K2PbCuCl6 [Fm-3m] (at 0.5 GPa) was studied in PBE+D3(BJ) (remark: doubtful), where its electronic density of states near the Fermi level (within about 0.2 eV) equals 0.177 states/eV per atom. Within MACE-MPA-0 (machine-learned potential), CoFe [R-3m] is found to have a total-energy difference E − E_Cmmm of 63.22 meV/atom. Within DFT-PBE, monoclinic VSeO<sub>4</sub> [#14] (spin polarisation off) (remark: doubtful: it includes the strain energy of another functional's geometry) is found to have a total energy referenced to the ferromagnetically initialised calculation of 197.5 meV per V atom. Within hybrid DFT (HSE06), tetragonal ordered AlAs<sub>0.5</sub>P<sub>0.5</sub> [#115] (uniaxial strain ∥ [110]: -1%) is found to have a theoretical min. direct gap of 2.220 eV. cubic SiS<sub>2</sub> [#205] was studied in DFT (LDA), where its formation enthalpy equals -0.4 eV/atom. Measurements on SiS2 (Ibam) find a formation enthalpy of -250 kJ/mol (298 K, thermochemical tables). hexagonal SiP<sub>2</sub>O<sub>7</sub> [#176] (biaxial ε<sub>∥</sub> = +3%, (0001) plane) was studied in HSE06@PBE, where its theoretical min. direct gap equals 7.840 eV. Within LAK, hexagonal ordered BaTiSe<sub>1.5</sub>Te<sub>1.5</sub> [#187] (at 2 gigapascals) (remark: doubtful) is found to have an electronic density of states near the Fermi level (within about 0.2 eV) of 0.376 states/eV per atom. cubic Sr<sub>2</sub>HfGeO<sub>6</sub> [#225] was studied in DFT (LDA) (remark: doubtful: it includes the strain energy of another functional's geometry), where its formation enthalpy equals -3.3 eV/atom.